DFT results

[EAM (force field)] MgZr (R-3m): V/N = 22 Å³ per atom
[PET-OMAD-S+D3(BJ) (machine-learned potential)] rhombohedral Zr2TiS3Se3 (#146): V/N = 20 Å³ per atom
[PET-OMat-S (machine-learned potential)] cubic Ga4SbP3 (#215): V/N = 23 Å³ per atom
[PET-OMAD-S (machine-learned potential)] orthorhombic NiSi (#59): V/N = 11 Å³ per atom; vs observed: NiSi (Pnma): volume 12.15 Å³/atom (diffraction)
[PET-MAD-S 1.6 (machine-learned potential)] orthorhombic Cs2HgS2 (#55): V/N = 37 Å³ per atom
[PBEsol] triclinic Hf3ZrO8 (#1): V/N = 11 Å³ per atom
[PBE+D3] cubic InN (#216): V/N = 16 Å³ per atom; vs observed: InN (P63mc): volume 15.39 Å³/atom (diffraction)
[PBE+D3(BJ)] trigonal Hf3ZrS8 (#164): V/N = 22 Å³ per atom
[PET-OMAD-S (machine-learned potential)] tetragonal GeBi2Te4 (#119): V/N = 32 Å³ per atom; vs observed: GeBi2Te4 (R-3m): volume 29.61 Å³/atom (diffraction)
[r2SCAN] NaCl-type ScS: V/N = 18 Å³ per atom; vs observed: volume 17.23 Å³/atom (diffraction)
[PBE] tetragonal AuCu2AsS4 (#111): V/N = 20 Å³ per atom
[PBE] In2Al2P3As (Cmm2): V/N = 24 Å³ per atom